Within PBE, Mg₃N₂O₈ (space group P2₁/c) is found to have a unit cell dimension a of 4.671 angstrom, a cell length b of 8.420 angstrom, a c-axis lattice parameter of 8.592 angstrom, a mass density of 2.676 g/cm^3, a mean nearest-neighbor separation of 1.533 angstrom and a lattice parameter β (conventional cell) of 122.8 °.
Within PBEsol, ZnSiS3 (space group Cc) (+3% uniaxial strain along [001]) is found to have a unit cell dimension a of 6.215 angstrom, a cell length b of 10.95 angstrom, a c-axis lattice parameter of 6.238 angstrom, a mass density of 3.062 g/cm^3, a mean nearest-neighbor separation of 2.140 angstrom and a distance from sulfur to the closest atom in its first coordination shell of 2.049 angstrom.
Cu₂S₃Sn (space group Cc) ((001)-plane biaxial strain: -1%) was studied in PW91, where its E_strain equals 1.628 meV atom⁻¹ and its average in-plane stress (tensile positive) equals -1.262 GPa.
Within PBE, a 2D sheet of ClNiO (with the lattice vectors of CrOCl) is found to have an average DOS within approximately ±0.2 eV of the Fermi level of 0.692 states/eV per atom, a spin polarization near the Fermi level of 41.59 % and a largest on-site spin moment of 0.510 μB.
As measured, LuO4Ta (P2/c) has a volume of 11.92 Å³/atom (diffraction). M-type LuO₄Ta (space group C2/c) was studied in MACE-MPA-0 (machine-learned potential), where its volume per atom equals 12.0 Å3/atom.
Pb2ZrTiO6 (space group Pmm2) (+1.5% biaxial strain in the (010) plane, other dimensions held) was studied in LDA, where its E_strain equals 5.029 meV atom⁻¹ and its average in-plane stress (tensile positive) equals 3.856 GPa.
Within PBE, WMo3S6Se2 (space group Cm) (at 2 GPa) is found to have a computed band gap Eg of 0.70 eV.
N₃NbTaTi (space group I4mm) was studied in SevenNet-l3i5 (machine-learned potential), where its volume per atom equals 10.5 Å3/atom.
Within r2SCAN, NbO₄Zr (space group P4̄m2) ((001)-plane biaxial strain: -0.75%) is found to have a unit cell dimension a of 3.548 angstrom, a c-axis lattice parameter of 5.149 angstrom, a mass density of 6.355 g/cm^3, a mean nearest-neighbor separation of 2.046 angstrom, a distance from zirconium to the closest atom in its first coordination shell of 2.061 angstrom and a d_max from Zr to its first coordination shell of 2.061 angstrom.
TiSiO4 (space group F-43m) (+1.2% shear strain between [110] and [001]) was studied in PBE, where its mean nearest-neighbor separation equals 1.661 angstrom, its distance from silicon to the closest atom in its first coordination shell equals 1.632 angstrom and its d_max from Si to its first coordination shell equals 1.633 angstrom.
MoO₉W₂ (space group Cmmm) (+3% biaxial strain in (001), no Poisson relaxation) was studied in MACE-MPA-0 (machine-learned potential), where its E_strain equals 34.15 meV atom⁻¹ and its average in-plane stress (tensile positive) equals 10.99 GPa.
Within GFN1-xTB (tight binding), ordered Ge₀.₈Si₀.₂ (space group I4̄m2) is found to have a volume per atom of 23.9 Å3/atom.
Within PBE, PdCo2 (space group P-6m2) is found to have a magnetization M of 1.27 μ_B/atom.
BaO₂ (space group I4/mmm) (with the lattice vectors of SrO₂) was studied in r2SCAN+rVV10, where its G_VRH equals 52.25 GPa, its modulus of elasticity (Hill average) equals 142.2 GPa, its C11 equals 277.3 GPa, its C12 equals 240.0 GPa and its C13 equals 57.32 GPa.
Within PBEsol+U, WTiO4 (space group I-4m2) (-2% biaxial strain in the (001) plane) is found to have an average DOS within approximately ±0.2 eV of the Fermi level of 0.271 states/eV per atom, an E_strain of 22.30 meV atom⁻¹ and an average in-plane stress (tensile positive) of -16.59 GPa.
As measured, HfO2 (Fm-3m) has a volume of 11.15 Å³/atom (diffraction). cubic HfO₂ (space group Fm3̄m) was studied in revPBE, where its volume per atom equals 11.2 Å3/atom.
A sheet of WMoS4 was studied in HSE06@PBE, where its computed band gap Eg equals 2.27 eV.
Within PET-OMat-S (machine-learned potential), SeSrTeZn (space group R3m) is found to have a C11 of -323.1 GPa, a C12 of 416.6 GPa, a C13 of 25.53 GPa, a C33 of 67.13 GPa and a C44 of -181.8 GPa.
Within BLYP, BiCu₂Sb (space group P6̄m2) ((0001)-plane biaxial strain: -1%) is found to have an average DOS within approximately ±0.2 eV of the Fermi level of 0.458 states/eV per atom, a mean magnitude of the group velocity on the Fermi surface of 7.488 10⁵ m/s, an E_strain of 1.503 meV atom⁻¹ and an average in-plane stress (tensile positive) of -1.047 GPa.
Ba₂O₆PbTi (space group Amm2) (+3% biaxial strain in (001), no Poisson relaxation) was studied in TPSS, where its electron effective mass m* equals 0.56 m_0.
Within CHGNet 0.3.0 (machine-learned potential), ordered Ba₀.₅Sr₀.₅TiO₃ (space group P4mm) ((001)-plane biaxial strain: -1.5%) is found to have a volume per atom of 12.8 Å3/atom.
Within PBEsol, Co₅Fe₂MnPt₄ (space group Pmmm) is found to have a magnetization M of 1.48 μ_B/atom.
Within r2SCAN, ordered Sn₁.₅Si₁.₅Ge₂C (space group Pmm2) ((100)-plane biaxial strain: -1%) is found to have a d_max from Ge to its first coordination shell of 2.567 angstrom and a lattice strain Δd/d0 of the (100) planes of 0.795 %.
AgLi₃ (space group P6₃/mmc) was studied in PBEsol (remark: doubtful), where its average DOS within approximately ±0.2 eV of the Fermi level equals 0.388 states/eV per atom.